DFT results

- IrNiCu (space group I4mm): PBEsol (remark: without LO-TO splitting) highest zone-center phonon 267 cm-1
- Lu2PtAg (space group P4/mmm, No. 123): r2SCAN resistivity times mean free path, ρλ (in the basal plane) 9.331 10⁻¹⁶ Ω m², resistivity times mean free path, ρλ (along c) 9.241 10⁻¹⁶ Ω m²
- FeSi-type PtAl: r2SCAN lowest optical phonon at the zone centre (negative if imaginary) 98.23 cm⁻¹
- magnesium tungsten oxide (MgWO4) (space group I41/a, No. 88): LDA formation energy -2.65 eV/atom [lab value: MgWO4 (P2/c): formation enthalpy -1518 kJ/mol]
- MgNbI4 (space group R-3m, No. 166), in the MgVI4 lattice: rVV10 density of states within about 0.2 eV of the Fermi level 0.657 states/eV per atom
- Cd3STe2 (space group Imm2): GW (G0W0 from HSE06) calculated band gap 1.72 eV
- AuZn3 (space group Pm-3m, No. 221): PET-OMat-S (machine-learned potential) bulk modulus 90 GPa
- ScC3O6H3 (space group R3m, No. 160), in the YC3O6H3 lattice: HSE06 calculated band gap 5.03 eV
- Zr7NbPd2 (space group Amm2): WC (remark: doubtful: it includes the strain energy of another functional's geometry) energy of mixing from Nb4Pd and Zr4Pd in the Fmmm structure 11.77 meV/atom
- tantala (Ta2O5) (space group Cmmm, No. 65), +2.4% shear, axes [100] and [010]: HISS+SOC calculated band gap 4.39 eV [lab value: unstrained Ta2O5 (phase not stated): band gap 4.2 eV (300 K)]
- TaMo2S5Se (space group P3m1): LDA (VWN) density of states within about 0.2 eV of the Fermi level 0.279 states/eV per atom
- GeO2 (space group Ibam): DD-PBE0+SOC calculated smallest direct gap 7.303 eV [lab value: GeO2 (rutile, P42/mnm): band gap 4.68 eV (10 K, optical absorption)]
- AlInWO6 (space group P312, No. 149), +2% isotropic strain within the (10-10) plane: BEEF-vdW volume 11.2 Å³/atom
- VPtGe (space group P21/m, No. 11): PBEsol+DMFT largest lasting moment of a d shell in the paramagnet 0.189 μB, largest instantaneous moment of a d shell 1.847 μB, mass enhancement of the quasiparticles 1.232
- Na2Te5 (space group C2/m, No. 12): PET-OMAD-S (machine-learned potential) (remark: doubtful: it relaxed to a cell whose proportions differ from the given one's by over 8%) bulk modulus 22 GPa
- In4Ga3AlP8 (space group P-4m2, No. 115): HSE06 calculated band gap 1.95 eV
- HfZrGeP (space group R3m): PET-OMat-S (machine-learned potential) shear modulus (Hill average) 44.58 GPa, Young's modulus (Hill average) 118.8 GPa, elastic constant C11 157.7 GPa, elastic constant C12 81.79 GPa, elastic constant C13 108.9 GPa, elastic constant C33 154.3 GPa
- In3As2P (space group I-4m2, No. 119): LDA shear modulus (Hill average) 29.67 GPa, Young's modulus (Hill average) 77.00 GPa, elastic constant C11 109.3 GPa, elastic constant C12 30.66 GPa, elastic constant C13 50.38 GPa, elastic constant C33 88.80 GPa
- Ti2ZrVGe2 (space group P-4m2, No. 115), (001)-plane biaxial strain: -1.5%, cell clamped out of plane: r2SCAN+rVV10 density of states within about 0.2 eV of the Fermi level 0.823 states/eV per atom
- Pb4MgS3Se2 (space group I4mm, No. 107): LDA volume 24.4 Å³/atom
- Nb2Ni3Co (space group R-3m, No. 166): optB88-vdW density of states within about 0.2 eV of the Fermi level 1.644 states/eV per atom
- Cs2NaAlBr6 (space group Fm-3m, No. 225): PET-OMat-S (machine-learned potential) (remark: without LO-TO splitting) highest zone-center phonon 266 cm-1
- LaIrSiO (space group P4/nmm, No. 129): OFR2 volume 16.3 Å³/atom
- CsNaHgTe2 (space group I-4m2, No. 119): WC electron effective mass 0.08 m_e